Computed values

[r2SCAN] BaSi6N8O (space group Imm2), -1.2% isotropic strain within the (001) plane: a-axis length = 8.023 angstrom, b = 9.600 angstrom, c = 4.865 angstrom, D_calc = 3.845 g/cm³, average nearest-neighbor distance ⟨d_NN⟩ = 1.741 angstrom, distance from barium to the closest atom in its first coordination shell = 2.804 angstrom; vs measured: BaSi6N8O (Imm2): a = 8.063, b = 9.665, c = 4.831 Å (X-ray diffraction, on the paper's own axes)
[PBEsol] MgCd3O4 (space group P-43m), -0.75% uniaxial strain along [110]: strain energy = 0.164 meV per atom, uniaxial stress (+ tensile, − compressive) = -0.474 GPa
[r2SCAN] CuAu-ordered GaAlN2, at p = 12 GPa: cell volume per atom = 10.3 A^3/atom
[LDA] SiAsS (space group P-1) (remark: doubtful: it relaxed to a cell whose proportions differ from the given one's by over 8%; without LO-TO splitting): highest-frequency Γ mode without LO–TO splitting = 535 1/cm
[PBEsol] MgLa3N (space group Pm-3m) (remark: without LO-TO splitting): highest-frequency Γ mode without LO–TO splitting = 308 1/cm
[LAK] MgLaNO (space group P4/mmm): formation enthalpy = -1.91 eV per atom
[PBEsol] HgPbS2 (space group Cm) (remark: doubtful): mean electronic dielectric constant ε_∞ = 8.903, n_avg (long-wavelength limit, mean over directions) = 2.984
[mBEEF] ScZrZn (space group P4/nmm), fixed ScZrAl cell: DOS near E_F (about ±0.2 eV) = 1.087 states/eV per atom
[r²SCAN+SOC] Ti3Pt2Ga (space group P4/mmm): cell volume per atom = 15.3 A^3/atom
[r2SCAN] Ag2CdSiSSe3 (space group Cm): calculated E_gap = 0.89 eV
[SevenNet-0 (machine-learned potential)] La4Ga2O (space group I4/mmm): formation enthalpy = -1.18 eV per atom
[MS-PBEl] TaRhIr2 (space group P4/mmm): DOS near E_F (about ±0.2 eV) = 0.359 states/eV per atom, mean Fermi speed = 6.221 10⁵ m/s
[HSE06] Be2Ge2PBiAs2 (space group C2): average electron effective mass = 0.38 mₑ
[PBEsol+DMFT] 3R-MoTe2: largest long-lived d-shell local moment in the paramagnetic state = 0.000 Bohr magnetons, largest instantaneous d-electron local moment = 1.786 Bohr magnetons
[PET-OMat-S (machine-learned potential)] CuNb2Sb3 (space group P-4m2): lowest optical phonon frequency at Γ (imaginary shown as negative) = 92.06 1/cm
[PET-OMat-S (machine-learned potential)] V6WO12 (space group R-3), fixed In6WO12 cell (remark: without LO-TO splitting): highest-frequency Γ mode without LO–TO splitting = 691 1/cm
[SCAN0] MgZn2Se2Te (space group Imm2): calculated minimum vertical band gap = 3.128 eV
[PBEsol] Zr6PtSb2 (space group P-62m), +3.6% isotropic strain within the (11-20) plane: lowest optical phonon frequency at Γ (imaginary shown as negative) = 88.39 1/cm
[HSE06] Cu3Y2AlO6 (space group C2/m) (remark: doubtful: the cell and its end members may not have kept one structure): mixing energy relative to CuAlO2 and CuYO2 in the R-3m structure = 75.50 meV per atom
[HISS+SOC] LaPtNiSi (space group R3m): DOS near E_F (about ±0.2 eV) = 0.333 states/eV per atom, mean Fermi speed = 7.406 10⁵ m/s
[PBEsol] NiZrO3 (space group R-3), biaxially strained by +1.5% in the (10-10) plane, cell otherwise fixed: calculated E_gap = 1.06 eV
[r2SCAN] RbHgGaF6 (space group P312) (remark: doubtful): directionally averaged hole effective mass (harmonic mean) = 6.209 mₑ
[HSE06] InAl2P2As (space group Cm): calculated minimum vertical band gap = 2.386 eV
[r²SCAN+rVV10] Na2PdS2 (space group Cmc21): calculated E_gap = 1.18 eV